Computed values

| Compound | Symmetry | Functional | Remark | Result | expt. |
|---|---|---|---|---|---|
| Ca2Pt4GeSb3 | P-4m2 | r2SCAN meta-GGA | - | Ca-3d N(EF) per eV per Ca atom 0.34; Pt-5d N(EF) per eV per Pt atom 0.38; Ge-4s N(EF) per eV per Ge atom 0.17; Ge-4p N(EF) per eV per Ge atom 0.32; Sb-5s N(EF) per eV per Sb atom 0.070; Sb-5p N(EF) per eV per Sb atom 0.50 | - |
| AlCu2O7Sr2Y | Ima2, No. 46 | r²SCAN+U | - | Y 4d orbital occupancy per atom 1.2; Y 4d-band center vs. VBM (occupied states) -3.37 eV; Cu 3d orbital occupancy per atom 9.2; Cu 3d-band center vs. VBM (occupied states) -3.75 eV; Al 3p orbital occupancy per atom 0.7; Al 3p-band center vs. VBM (occupied states) -3.31 eV | - |
| Sr2AuN | Cmcm | r2SCAN meta-GGA | - | Au 5d orbital occupancy per atom 9.9; occupied Au 5d band center relative to the Fermi level -3.98 eV; N 2p orbital occupancy per atom 4.8; occupied N 2p band center relative to the Fermi level -0.83 eV | - |
| C18H15Br2Sb | Fdd2 | r²SCAN+rVV10 | - | magnitude of CQ(Br) 263 MHz; highest pure quadrupole resonance frequency of bromine 132 MHz | - |
| InTi2Zr | P4/mmm, No. 123 | r2SCAN meta-GGA | - | slope of ln(magnetic moment) vs. ln(volume) 1.73; bulk modulus 95.3 GPa | - |
| Ga3Pt12Sn | P4/mmm, No. 123 | r2SCAN meta-GGA | - | lightness in the CIE L*a*b* color space 84; redness (a*) 0.00; CIE 1976 b* coordinate -1; CIELAB chroma C* 1 | - |
| L12 Pt3Zn | Pm-3m, No. 221 | r2SCAN meta-GGA | - | Drude plasma frequency 6.54 eV; Fermi velocity vF (rms) 5.10 ×10⁵ m/s; interconnect figure of merit ρλ 6.74 ×10⁻¹⁶ Ω m² | - |
| Cl2F2InNa | P2/c, No. 13 | r2SCAN meta-GGA | - | average Bader volume of Na 9.2 Å3; average Bader volume of In 12.8 Å3; average Bader volume of Cl 29.2 Å3; average Bader volume of F 17.6 Å3 | - |
| Y4Ni2InSn4 | C2/m | r2SCAN meta-GGA | - | lightness in the CIE L*a*b* color space 76; redness (a*) 0.00; CIE 1976 b* coordinate 2; CIELAB chroma C* 2 | - |
| Ba2Ca3Zn2 | Cmmm, No. 65 | r2SCAN meta-GGA | - | width of the hyperbolic frequency range 0.00 eV; average interband ε₂ between 800 and 2500 nm 30 | - |
| Ge2InNi9 | P4/mmm, No. 123 | r2SCAN meta-GGA | - | volume-normalised absorption cross-section of a small spherical particle in water over 400–700 nm 19 μm²/μm³; volume-normalised absorption cross-section of a small spherical particle in water over 700–1350 nm 2.6 μm²/μm³ | - |
| Ba3O9Tm4 | R32, No. 155 | r²SCAN shifted to the HSE06 gap | 4f levels left out | lowest photon energy with direct absorption coefficient α_dir ≥ 1 μm⁻¹ 4.93 eV; theoretical onset–gap separation (E_onset − E_gap) 0.15 eV; lowest photon energy with direct absorption coefficient α_dir ≥ 10 μm⁻¹ 5.16 eV; coefficient of direct absorption for 589 nm light 0.00 per μm; ideal PCE at 0.5 μm absorber thickness (direct transitions only) 0.0 % | - |
| LiAuS | Fddd | r2SCAN meta-GGA | - | shear modulus 12.8 GPa; E-modulus 35.0 GPa; Poisson ratio 0.36; theoretical density 6.85 g/cm3; bulk modulus 42.9 GPa; universal anisotropy 0.39 | - |
| CrLa6S14Sn2 | P1, No. 1 | r²SCAN shifted to the HSE06 gap | - | n∞ 2.46; electronic contribution to the dielectric constant 6.04; n at 589 nm 2.63; long-wavelength Δn 0.037; birefringence value (Δn) at λ = 589 nm 0.107; lowest photon energy with direct absorption coefficient α_dir ≥ 1 μm⁻¹ 2.27 eV | - |
| CuF4Na | P21/c, No. 14 | r2SCAN meta-GGA | - | density-of-states mass of conduction electrons 18 m₀; NC (300 K) 1.9e+21 cm^-3; CB1–CB2 separation 0.00 eV; mh* 4.2 m₀; hole DOS effective mass 4.6 m₀; valence band effective density of states Nv at room temperature 2.5e+20 cm^-3 | - |
| C7H7Cl5Ru | P-1, No. 2 | r²SCAN+rVV10 | - | average volume per atom 13 Å3/atom | volume 13.83 Å³/atom (173 K, diffraction) |
| Y2Fe5B4 | Fmmm | r2SCAN meta-GGA | - | Y-4d N(EF) per eV per Y atom 0.28; Fe-3d N(EF) per eV per Fe atom 0.40; B-2p N(EF) per eV per B atom 0.082 | - |
| Ca2Ga2Zn | C2/m, No. 12 | r2SCAN meta-GGA | - | electronic DOS at the Fermi energy 0.62 per eV per atom | - |
| Au4NbTi | P4/mmm, No. 123 | r2SCAN meta-GGA | - | electronic DOS at the Fermi energy 0.68 per eV per atom | - |
| C3Cr2Sc2 | C2/m, No. 12 | r2SCAN meta-GGA | - | mean net atomic charge of Sc from Bader analysis 1.67 e; mean net atomic charge of Cr from Bader analysis 0.98 e; mean net atomic charge of C from Bader analysis -1.77 e | - |
| CF2GdKO3 | Fddd, No. 70 | r2SCAN meta-GGA | - | heat of formation -2.9 eV/atom | - |
| BiMo2O8Rb | P21/c, No. 14 | r²SCAN shifted to the HSE06 gap | - | n∞ 2.12; electronic contribution to the dielectric constant 4.51; n at 589 nm 2.20; long-wavelength Δn 0.062; birefringence value (Δn) at λ = 589 nm 0.080; Abbe value 21 | - |
| MoTi2 | I4/mmm, No. 139 | r2SCAN meta-GGA | - | Drude plasma frequency 4.52 eV; Fermi velocity vF (rms) 3.29 ×10⁵ m/s; interconnect figure of merit ρλ 8.41 ×10⁻¹⁶ Ω m²; minimum plasma energy ħω_p 3.43 eV; largest principal value of ωp 4.97 eV; product of resistivity and electron mean free path along the most favourable axis 6.95 ×10⁻¹⁶ Ω m² | - |
| Ag3CoF6 | Immm, No. 71 | r²SCAN+U | - | theoretical density 5.89 g/cm3 | - |